Computed values

Q: What does Boltzmann equation in r2SCAN+rVV10 give for Ga4GeSb2Te (I-4) (temperature: 300)?
A: The average κL at room temperature (BTE, r2SCAN) is 13.40 W/m-K, the worst-direction phonon thermal conductivity kph at room temperature (Boltzmann transport, r2SCAN) is 12.05 W/m-K, the lattice thermal conductivity anisotropy ratio κ_max/κ_min at room temperature (BTE, r2SCAN) is 1.17, the mean relative spectral width of the phonon modes at room temperature from Boltzmann transport theory at the r²SCAN level is 0.75 % and the fraction of the phonon thermal conductivity carried by interband tunneling at room temperature (r2SCAN BTE) is 0.64 %.

Q: What does Boltzmann equation in r2SCAN give for LiHfON (I41md) (temperature: 300, grain: 20)?
A: The average κL at room temperature (BTE, r2SCAN) is 10.56 W/m-K, the worst-direction phonon thermal conductivity kph at room temperature (Boltzmann transport, r2SCAN) is 9.48 W/m-K, the lattice thermal conductivity anisotropy ratio κ_max/κ_min at room temperature (BTE, r2SCAN) is 1.17, the mean relative spectral width of the phonon modes at room temperature from Boltzmann transport theory at the r²SCAN level is 3.56 %, the fraction of the phonon thermal conductivity carried by interband tunneling at room temperature (r2SCAN BTE) is 2.80 % and the average lattice thermal conductivity at room temperature for a grain size of 20 nm (r2SCAN) is 2.54 W/m-K.

Task: estimate the Boltzmann equation in r2SCAN result for MgHgSeS (P3m1) (temperature: 300).
Answer: average κL at room temperature (BTE, r2SCAN) 2.06 W/m-K, worst-direction phonon thermal conductivity kph at room temperature (Boltzmann transport, r2SCAN) 1.00 W/m-K, lattice thermal conductivity anisotropy ratio κ_max/κ_min at room temperature (BTE, r2SCAN) 2.60, mean relative spectral width of the phonon modes at room temperature from Boltzmann transport theory at the r²SCAN level 6.58 % and fraction of the phonon thermal conductivity carried by interband tunneling at room temperature (r2SCAN BTE) 5.42 %

Task: estimate the Boltzmann equation in r2SCAN+rVV10 result for Ga5As3S3 (Cm) (temperature: 300, grain: 20).
Answer: average κL at room temperature (BTE, r2SCAN) 13.01 W/m-K, worst-direction phonon thermal conductivity kph at room temperature (Boltzmann transport, r2SCAN) 11.42 W/m-K, lattice thermal conductivity anisotropy ratio κ_max/κ_min at room temperature (BTE, r2SCAN) 1.23, mean relative spectral width of the phonon modes at room temperature from Boltzmann transport theory at the r²SCAN level 0.69 %, fraction of the phonon thermal conductivity carried by interband tunneling at room temperature (r2SCAN BTE) 0.73 % and average lattice thermal conductivity at room temperature for a grain size of 20 nm (r2SCAN+rVV10) 2.47 W/m-K

Task: estimate the Boltzmann equation in r2SCAN+rVV10 result for Ga4 Sb2 Se1 Sn1 (I4̄2m, no. 121) (temperature: 300, grain: 1).
Answer: average κL at room temperature (BTE, r2SCAN) 11.02 W/m-K, worst-direction phonon thermal conductivity kph at room temperature (Boltzmann transport, r2SCAN) 9.66 W/m-K, lattice thermal conductivity anisotropy ratio κ_max/κ_min at room temperature (BTE, r2SCAN) 1.21, mean relative spectral width of the phonon modes at room temperature from Boltzmann transport theory at the r²SCAN level 0.77 %, fraction of the phonon thermal conductivity carried by interband tunneling at room temperature (r2SCAN BTE) 0.87 % and orientationally averaged lattice thermal conductivity κ_lat for 1 nm grains at room temperature from the Boltzmann transport equation with r2SCAN 0.461 W/m-K

Task: estimate the Boltzmann equation in r2SCAN+rVV10 result for Cd1 Mg2 S4 Zn1 (Pmn2₁, no. 31) (temperature: 300).
Answer: average κL at room temperature (BTE, r2SCAN) 7.66 W/m-K, worst-direction phonon thermal conductivity kph at room temperature (Boltzmann transport, r2SCAN) 6.26 W/m-K, lattice thermal conductivity anisotropy ratio κ_max/κ_min at room temperature (BTE, r2SCAN) 1.47, r2SCAN+vdW average phonon linewidth-to-frequency ratio at room temperature 1.3 % and relative coherence contribution to the lattice thermal conductivity at room temperature (dispersion-corrected r2SCAN) 1.89 %

Task: estimate the Boltzmann equation in r2SCAN result for Ag2CdSiSe3S (Pmn21) (temperature: 300).
Answer: average κL at room temperature (BTE, r2SCAN) 0.62 W/m-K, worst-direction phonon thermal conductivity kph at room temperature (Boltzmann transport, r2SCAN) 0.53 W/m-K, lattice thermal conductivity anisotropy ratio κ_max/κ_min at room temperature (BTE, r2SCAN) 1.41, r2SCAN average phonon linewidth-to-frequency ratio at room temperature 5.7 % and r2SCAN coherence fraction κC/(κP + κC) at room temperature 18.2 %

Q: What does Boltzmann equation in r2SCAN give for O5 Y2 Zr1 (P2₁/c, no. 14) (temperature: 300)?
A: The average κL at room temperature (BTE, r2SCAN) is 1.79 W/m-K, the lattice thermal conductivity along the least conductive direction at room temperature (r2SCAN) is 1.51 W/m-K, the κL,max/κL,min (r2SCAN, 300 K) is 1.41, the r2SCAN average phonon linewidth-to-frequency ratio at room temperature is 7.3 % and the fraction of the phonon thermal conductivity carried by interband tunneling at room temperature (r2SCAN BTE) is 45.83 %.

Task: estimate the Boltzmann equation in r2SCAN+rVV10 result for Ga1 Hg1 Sb1 Te1 (R3m, no. 160) (temperature: 300, grain: 1) (remark: without scattering by electrons).
Answer: average κL at room temperature (BTE, r2SCAN) 1.82 W/m-K, worst-direction phonon thermal conductivity kph at room temperature (Boltzmann transport, r2SCAN) 1.20 W/m-K, lattice thermal conductivity anisotropy ratio κ_max/κ_min at room temperature (BTE, r2SCAN) 1.78 and orientationally averaged lattice thermal conductivity κ_lat for 1 nm grains at room temperature from the Boltzmann transport equation with r2SCAN 0.271 W/m-K

Q: What does Boltzmann equation in r2SCAN+rVV10 give for In4 Se8 Sn1 (P4̄, no. 81) (temperature: 300, grain: 20)?
A: The average κL at room temperature (BTE, r2SCAN) is 1.34 W/m-K, the worst-direction phonon thermal conductivity kph at room temperature (Boltzmann transport, r2SCAN) is 1.30 W/m-K, the lattice thermal conductivity anisotropy ratio κ_max/κ_min at room temperature (BTE, r2SCAN) is 1.04, the mean relative spectral width of the phonon modes at room temperature from Boltzmann transport theory at the r²SCAN level is 1.58 %, the fraction of the phonon thermal conductivity carried by interband tunneling at room temperature (r2SCAN BTE) is 6.48 % and the average lattice thermal conductivity at room temperature for a grain size of 20 nm (r2SCAN+rVV10) is 0.637 W/m-K.

Q: What does Boltzmann equation in r2SCAN give for Be1 Ca1 O2 (P2₁2₁2₁, no. 19) (temperature: 300)?
A: The average κL at room temperature (BTE, r2SCAN) is 5.02 W/m-K, the worst-direction phonon thermal conductivity kph at room temperature (Boltzmann transport, r2SCAN) is 4.84 W/m-K, the lattice thermal conductivity anisotropy ratio κ_max/κ_min at room temperature (BTE, r2SCAN) is 1.11, the r2SCAN average phonon linewidth-to-frequency ratio at room temperature is 2.5 % and the r2SCAN coherence fraction κC/(κP + κC) at room temperature is 12.81 %.

Task: estimate the Boltzmann equation in r2SCAN+rVV10 result for Be3 Te4 Zn1 (I4̄2m, no. 121) (temperature: 300).
Answer: average κL at room temperature (BTE, r2SCAN) 22.92 W/m-K, worst-direction phonon thermal conductivity kph at room temperature (Boltzmann transport, r2SCAN) 21.24 W/m-K, lattice thermal conductivity anisotropy ratio κ_max/κ_min at room temperature (BTE, r2SCAN) 1.12 and r2SCAN+vdW average phonon linewidth-to-frequency ratio at room temperature 0.4 %

Task: estimate the Boltzmann equation in r2SCAN result for Mn3 Pd1 S6 (C2/m, no. 12) (temperature: 300) (remark: without scattering by electrons or spins).
Answer: average κL at room temperature (BTE, r2SCAN) 1.63 W/m-K, worst-direction phonon thermal conductivity kph at room temperature (Boltzmann transport, r2SCAN) 1.21 W/m-K and lattice thermal conductivity anisotropy ratio κ_max/κ_min at room temperature (BTE, r2SCAN) 1.91

Task: estimate the Boltzmann equation in r2SCAN result for LaSc3Te6 (C2) (temperature: 300).
Answer: average κL at room temperature (BTE, r2SCAN) 1.60 W/m-K, lattice thermal conductivity along the least conductive direction at room temperature (r2SCAN) 1.05 W/m-K, lattice thermal conductivity anisotropy ratio κ_max/κ_min at room temperature (BTE, r2SCAN) 1.84, mean relative spectral width of the phonon modes at room temperature from Boltzmann transport theory at the r²SCAN level 3.37 % and fraction of the phonon thermal conductivity carried by interband tunneling at room temperature (r2SCAN BTE) 10.91 %

Task: estimate the Boltzmann equation in r2SCAN+rVV10 result for Ge3 Te4 (C2/m, no. 12) (temperature: 300) (remark: without scattering by electrons; metallic, and in good metals electrons carry most of the heat; the lattice part leaves out scattering by electrons, so may be too high).
Answer: average κL at room temperature (BTE, r2SCAN) 1.33 W/m-K, worst-direction phonon thermal conductivity kph at room temperature (Boltzmann transport, r2SCAN) 0.58 W/m-K and lattice thermal conductivity anisotropy ratio κ_max/κ_min at room temperature (BTE, r2SCAN) 3.62

Q: What does Boltzmann equation in r2SCAN+rVV10 give for ordered Mg₀.₅Zn₀.₅Te (I4̄2d, no. 122) (temperature: 300)?
A: The average κL at room temperature (BTE, r2SCAN) is 11.70 W/m-K, the worst-direction phonon thermal conductivity kph at room temperature (Boltzmann transport, r2SCAN) is 11.63 W/m-K, the lattice thermal conductivity anisotropy ratio κ_max/κ_min at room temperature (BTE, r2SCAN) is 1.02, the mean relative spectral width of the phonon modes at room temperature from Boltzmann transport theory at the r²SCAN level is 1.01 % and the fraction of the phonon thermal conductivity carried by interband tunneling at room temperature (r2SCAN BTE) is 1.08 %.

Task: estimate the Boltzmann equation in r2SCAN+rVV10 result for HgGa4Sb4Te (Cm) (temperature: 300).
Answer: average κL at room temperature (BTE, r2SCAN) 2.95 W/m-K, worst-direction phonon thermal conductivity kph at room temperature (Boltzmann transport, r2SCAN) 2.16 W/m-K, lattice thermal conductivity anisotropy ratio κ_max/κ_min at room temperature (BTE, r2SCAN) 1.93, mean relative spectral width of the phonon modes at room temperature from Boltzmann transport theory at the r²SCAN level 1.37 % and fraction of the phonon thermal conductivity carried by interband tunneling at room temperature (r2SCAN BTE) 2.91 %

Task: estimate the Boltzmann equation in r2SCAN result for N3 P1 Th3 (R3m, no. 160) (temperature: 300).
Answer: average κL at room temperature (BTE, r2SCAN) 8.69 W/m-K, worst-direction phonon thermal conductivity kph at room temperature (Boltzmann transport, r2SCAN) 5.58 W/m-K, lattice thermal conductivity anisotropy ratio κ_max/κ_min at room temperature (BTE, r2SCAN) 1.84, mean relative spectral width of the phonon modes at room temperature from Boltzmann transport theory at the r²SCAN level 2.05 % and fraction of the phonon thermal conductivity carried by interband tunneling at room temperature (r2SCAN BTE) 1.54 %

Q: What does Boltzmann equation in r2SCAN give for Mg1 Se3 Zn2 (Cmc2₁, no. 36) (temperature: 300)?
A: The average κL at room temperature (BTE, r2SCAN) is 11.70 W/m-K, the worst-direction phonon thermal conductivity kph at room temperature (Boltzmann transport, r2SCAN) is 10.46 W/m-K, the lattice thermal conductivity anisotropy ratio κ_max/κ_min at room temperature (BTE, r2SCAN) is 1.22, the mean relative spectral width of the phonon modes at room temperature from Boltzmann transport theory at the r²SCAN level is 0.90 % and the fraction of the phonon thermal conductivity carried by interband tunneling at room temperature (r2SCAN BTE) is 1.03 %.
When Mg1 Se3 Zn2 (alloy, P63mc) is measured, the thermal conductivity is 2.287 W/(m K) (295 K, photopyroelectric calorimetry).

Task: estimate the Boltzmann equation in r2SCAN+rVV10 result for CdInSbTe (Pmn21) (temperature: 300).
Answer: average κL at room temperature (BTE, r2SCAN) 4.78 W/m-K, minimum over directions of the lattice thermal conductivity (LTC) at room temperature using r²SCAN with a dispersion correction 4.19 W/m-K, r2SCAN+rVV10 anisotropy ratio (max/min) of the lattice thermal conductivity at room temperature 1.27, r2SCAN+vdW average phonon linewidth-to-frequency ratio at room temperature 2.0 % and fraction of the phonon thermal conductivity carried by interband tunneling at room temperature (r2SCAN BTE) 1.68 %

Task: estimate the Boltzmann equation in r2SCAN+rVV10 result for Be2 Mg1 Te3 (Cc, no. 9) (temperature: 300, grain: 1).
Answer: average κL at room temperature (BTE, r2SCAN) 15.45 W/m-K, worst-direction phonon thermal conductivity kph at room temperature (Boltzmann transport, r2SCAN) 14.65 W/m-K, lattice thermal conductivity anisotropy ratio κ_max/κ_min at room temperature (BTE, r2SCAN) 1.09, mean relative spectral width of the phonon modes at room temperature from Boltzmann transport theory at the r²SCAN level 0.54 %, fraction of the phonon thermal conductivity carried by interband tunneling at room temperature (r2SCAN BTE) 0.72 % and orientationally averaged lattice thermal conductivity κ_lat for 1 nm grains at room temperature from the Boltzmann transport equation with r2SCAN 0.490 W/m-K

Q: What does Boltzmann equation in r2SCAN+rVV10 give for Cu2ZnSiTeSe3 (P1) (temperature: 300)?
A: The average κL at room temperature (BTE, r2SCAN) is 5.09 W/m-K, the worst-direction phonon thermal conductivity kph at room temperature (Boltzmann transport, r2SCAN) is 4.94 W/m-K, the lattice thermal conductivity anisotropy ratio κ_max/κ_min at room temperature (BTE, r2SCAN) is 1.06, the mean relative spectral width of the phonon modes at room temperature from Boltzmann transport theory at the r²SCAN level is 2.15 % and the fraction of the phonon thermal conductivity carried by interband tunneling at room temperature (r2SCAN BTE) is 2.09 %.

Task: estimate the Boltzmann equation in r2SCAN result for Zn2GeS4 (I-4) (temperature: 300).
Answer: average κL at room temperature (BTE, r2SCAN) 11.12 W/m-K, lattice thermal conductivity along the least conductive direction at room temperature (r2SCAN) 10.4 W/m-K, lattice thermal conductivity anisotropy ratio κ_max/κ_min at room temperature (BTE, r2SCAN) 1.10, mean relative spectral width of the phonon modes at room temperature from Boltzmann transport theory at the r²SCAN level 0.96 % and fraction of the phonon thermal conductivity carried by interband tunneling at room temperature (r2SCAN BTE) 0.65 %

Task: estimate the Boltzmann equation in r2SCAN result for Cu2HgSiS4 (I-42m) (temperature: 300).
Answer: average κL at room temperature (BTE, r2SCAN) 1.64 W/m-K, worst-direction phonon thermal conductivity kph at room temperature (Boltzmann transport, r2SCAN) 1.02 W/m-K, lattice thermal conductivity anisotropy ratio κ_max/κ_min at room temperature (BTE, r2SCAN) 1.91, mean relative spectral width of the phonon modes at room temperature from Boltzmann transport theory at the r²SCAN level 4.40 % and fraction of the phonon thermal conductivity carried by interband tunneling at room temperature (r2SCAN BTE) 8.91 %

Task: estimate the Boltzmann equation in r2SCAN result for Lu2 O6 U1 (P321, no. 150) (temperature: 300).
Answer: average κL at room temperature (BTE, r2SCAN) 4.01 W/m-K, worst-direction phonon thermal conductivity kph at room temperature (Boltzmann transport, r2SCAN) 3.85 W/m-K, lattice thermal conductivity anisotropy ratio κ_max/κ_min at room temperature (BTE, r2SCAN) 1.12, mean relative spectral width of the phonon modes at room temperature from Boltzmann transport theory at the r²SCAN level 1.75 % and fraction of the phonon thermal conductivity carried by interband tunneling at room temperature (r2SCAN BTE) 9.44 %

Q: What does Boltzmann equation in r2SCAN give for Al2 Ge1 Mg1 N4 (Pmn2₁, no. 31) (temperature: 300)?
A: The average κL at room temperature (BTE, r2SCAN) is 89.41 W/m-K, the worst-direction phonon thermal conductivity kph at room temperature (Boltzmann transport, r2SCAN) is 83.68 W/m-K, the lattice thermal conductivity anisotropy ratio κ_max/κ_min at room temperature (BTE, r2SCAN) is 1.12, the r2SCAN average phonon linewidth-to-frequency ratio at room temperature is 0.3 % and the fraction of the phonon thermal conductivity carried by interband tunneling at room temperature (r2SCAN BTE) is 0.24 %.

Q: What does Boltzmann equation in r2SCAN give for AgMg2InS4 (Pmn21) (temperature: 300)?
A: The average κL at room temperature (BTE, r2SCAN) is 2.47 W/m-K, the lattice thermal conductivity along the least conductive direction at room temperature (r2SCAN) is 2.07 W/m-K, the κL,max/κL,min (r2SCAN, 300 K) is 1.43, the r2SCAN average phonon linewidth-to-frequency ratio at room temperature is 2.3 % and the fraction of the phonon thermal conductivity carried by interband tunneling at room temperature (r2SCAN BTE) is 5.83 %.

Q: What does Boltzmann equation in r2SCAN+rVV10 give for Ga2GeTe (I-42d) (temperature: 300)?
A: The average κL at room temperature (BTE, r2SCAN) is 10.56 W/m-K, the worst-direction phonon thermal conductivity kph at room temperature (Boltzmann transport, r2SCAN) is 9.55 W/m-K, the lattice thermal conductivity anisotropy ratio κ_max/κ_min at room temperature (BTE, r2SCAN) is 1.16, the mean relative spectral width of the phonon modes at room temperature from Boltzmann transport theory at the r²SCAN level is 0.90 % and the fraction of the phonon thermal conductivity carried by interband tunneling at room temperature (r2SCAN BTE) is 1.00 %.

Q: What does Boltzmann equation in r2SCAN give for ordered CaTe₀.₇₅S₀.₂₅ (R3m, no. 160) (temperature: 300, grain: 20)?
A: The average κL at room temperature (BTE, r2SCAN) is 1.89 W/m-K, the worst-direction phonon thermal conductivity kph at room temperature (Boltzmann transport, r2SCAN) is 0.94 W/m-K, the lattice thermal conductivity anisotropy ratio κ_max/κ_min at room temperature (BTE, r2SCAN) is 2.52, the mean relative spectral width of the phonon modes at room temperature from Boltzmann transport theory at the r²SCAN level is 2.26 %, the fraction of the phonon thermal conductivity carried by interband tunneling at room temperature (r2SCAN BTE) is 4.14 % and the orientationally averaged lattice thermal conductivity κ_lat for 20 nm grains at room temperature from the Boltzmann transport equation with r2SCAN is 1.14 W/m-K.

Task: estimate the Boltzmann equation in r2SCAN result for Mn2 Se6 Ta1 (C2/m, no. 12) (temperature: 300) (remark: without scattering by electrons or spins; metallic, and in good metals electrons carry most of the heat; the lattice part leaves out scattering by electrons, so may be too high).
Answer: average κL at room temperature (BTE, r2SCAN) 1.83 W/m-K, worst-direction phonon thermal conductivity kph at room temperature (Boltzmann transport, r2SCAN) 0.98 W/m-K and lattice thermal conductivity anisotropy ratio κ_max/κ_min at room temperature (BTE, r2SCAN) 3.21

Q: What does Boltzmann equation in r2SCAN+rVV10 give for As1 P1 Sn1 Zn1 (Cc, no. 9) (temperature: 300)?
A: The average κL at room temperature (BTE, r2SCAN) is 22.93 W/m-K, the worst-direction phonon thermal conductivity kph at room temperature (Boltzmann transport, r2SCAN) is 21.25 W/m-K, the lattice thermal conductivity anisotropy ratio κ_max/κ_min at room temperature (BTE, r2SCAN) is 1.18, the r2SCAN+vdW average phonon linewidth-to-frequency ratio at room temperature is 0.9 % and the fraction of the phonon thermal conductivity carried by interband tunneling at room temperature (r2SCAN BTE) is 0.39 %.
Experiment gives As1 P1 Sn1 Zn1 (alloy, I-42d) a thermal conductivity of 2.3 W/(m K) (300 K, flash thermal diffusivity).

Q: What does Boltzmann equation in r2SCAN+rVV10 give for BiSb3Te3 (R3m) (temperature: 300) (remark: without scattering by electrons; metallic, and in good metals electrons carry most of the heat; the lattice part leaves out scattering by electrons, so may be too high)?
A: The average κL at room temperature (BTE, r2SCAN) is 1.57 W/m-K, the minimum over directions of the lattice thermal conductivity (LTC) at room temperature using r²SCAN with a dispersion correction is 0.50 W/m-K and the r2SCAN+rVV10 anisotropy ratio (max/min) of the lattice thermal conductivity at room temperature is 4.24.